Simulation summary

formula & space group & system & method & remark & result & measured \\
\hline
MoOBr4 & P-1 & - & RPBE//rev-vdW-DF2 & not checked against measurements; has imaginary modes & formation energy from the elements (from solid Mo and O₂ gas and Br₂ gas) -0.8 eV/atom & - \\
Hf4Al3 & P6/mmm & - & RPBE//rev-vdW-DF2 & - & formation energy from the elements -0.4 eV/atom & - \\
TiN & Fm-3m & - & RPBE on rescaled r2SCAN geometries & - & formation energy from the elements -1.5 eV/atom & formation enthalpy = -336 kJ/mol, or -1.74 eV/atom (NaCl type, 298 K) \\
Pt5Al3 & Pbam & - & r2SCAN+rVV10//rev-vdW-DF2 & - & formation energy from the elements -0.9 eV/atom & formation enthalpy = -704 kJ/mol (quoted from the de Boer and Pretorius compilations) \\
rutile-type RuO2 & - & - & r2SCAN+rVV10//rev-vdW-DF2 & not checked against measurements; open d shells are described poorly without a U & formation energy from the elements -1.2 eV/atom & formation enthalpy = -72.8 kcal/mol (298 K) \\
Nb5Si3 & I4/mcm & - & optB88-vdW//rev-vdW-DF2 & - & formation energy from the elements -0.6 eV/atom & formation enthalpy = -452.2 kJ/mol, or -0.5858 eV/atom \\
TiTaN2 & I41/amd & ordered alloy & RPBE on r2SCAN geometries & - & formation energy from the elements -1.1 eV/atom & - \\
Ru4Al13 & C2/m & - & rev-vdW-DF2 & - & formation energy from the elements -0.5 eV/atom & - \\
VC & Fm-3m & - & r2SCAN+rVV10 on rescaled r2SCAN geometries & run without spin, though r2SCAN would give the crystal moments & formation energy from the elements -0.6 eV/atom & formation enthalpy = -101 kJ/mol (298 K) \\
Co2P & Pnma & - & r2SCAN+rVV10//rev-vdW-DF2 & not checked against measurements & formation energy from the elements (from solid Co and black phosphorus) -0.4 eV/atom & - \\
D022 Al3Ti & - & - & r2SCAN+rVV10//rev-vdW-DF2 in VASP & - & formation energy from the elements -0.4 eV/atom & formation enthalpy = -34 kcal/mol \\
CoO & R3m & - & rev-vdW-DF2 & not checked against measurements; has imaginary modes; open d shells are described poorly without a U & formation energy from the elements -0.8 eV/atom & CoO (Fm-3m): formation enthalpy = -237.9 kJ/mol \\
β-RuP4 & P-1 & - & optB88-vdW//rev-vdW-DF2 & not checked against measurements & formation energy from the elements (from solid Ru and black phosphorus) -0.4 eV/atom & - \\
Rh2Zn11 & I-43m & - & r2SCAN+rVV10//rev-vdW-DF2 & not checked against measurements & formation energy from the elements -0.3 eV/atom & - \\
Rh7B3 & P63mc & - & rev-vdW-DF2 & not checked against measurements & formation energy from the elements -0.2 eV/atom & - \\
NbCl4 & C2/m & - & r2SCAN+rVV10//rev-vdW-DF2 & not checked against measurements & formation energy from the elements -1.6 eV/atom & formation enthalpy = -694.5 kJ/mol (298 K) \\